With PBEsol+SOC, we obtain for CsMnBiCl6 [No. 149] a magnetic moment of 0.56 μB/atom.
With LDA, we obtain for ordered W0.5Mo0.5Co [No. 123] a formation energy of -0.05 eV/atom.
As measured, Ba2CdReO6 (I4/m) has a saturation moment per atom of 0.021 μB (polycrystal, 2 K, magnetometry at 7 T). Calculations on double perovskite Ba2CdReO6 with LDA yield a magnetic moment of 0.04 μB/atom.
Calculations on Tl2NbBr4I2 [No. 139] with PBEsol yield a formation energy of -0.88 eV/atom.
With HSE06, we obtain for SnGeSeTe [No. 47] a calculated band gap of 0.00 eV.
With r2SCAN, we obtain for TaCuTe2 [No. 11] a mean distance from the Ta site to its 9 nearest neighbours of 2.917 Å.
With rMS-RPBEl, we obtain for FeSnPb [Ima2] (spins alternating (110) planes) a density of states within about 0.4 eV of the Fermi level of 0.717 states/eV per atom and a largest spin moment on one atom of 2.559 μB.
With r2SCAN, we obtain for Pb2SnZnS4 [Pm] a median energy of the optical transitions of 4.640 eV.
Calculations on Pb2ZnS3 [No. 38] with r2SCAN yield a hole mass (harmonic mean over directions) of 0.570 m_e.
Calculations on Cs2AuH5 [No. 107] (biaxially strained by -3% in the (001) plane) with optB88-vdW yield an electron effective mass of 0.65 m_e.
In the lab, ZnSe (P63mc) shows a density of 5.26 g/cm³ (wurtzite, 300 K) and a = 4.003, c = 6.54 Å (wurtzite). With r2SCAN, we obtain for wurtzite ZnSe (initialized in the wurtzite phase) a density of 5.267 g/cm³, a mean distance to the nearest neighbour of 2.453 Å, a lattice constant a of 3.999 Å, a lattice constant c of 6.571 Å and a shortest distance from Zn to another atom of 2.453 Å.
With BEEF-vdW, we obtain for Ta3As2 [P4/m] a density of states within about 0.4 eV of the Fermi level of 0.525 states/eV per atom.
With PET-MAD-S 1.6 (machine-learned potential), we obtain for Hg5ZnSe5Te [No. 143] ((0001)-plane biaxial strain: +3%, cell clamped out of plane) an energy relative to the unstrained cell of 16.23 meV/atom and a mean in-plane stress, positive in tension of 2.775 GPa.
With TASK, we obtain for LiNaSO4 [No. 82] an electron effective mass of 0.67 m_e.
Calculations on MoNi3 [No. 47] with GAM (remark: without LO-TO splitting) yield a highest zone-center phonon of 276 cm-1.
With HSE06, we obtain for Tl2MnSiSe4 [I-42m] a formation energy of -0.66 eV/atom.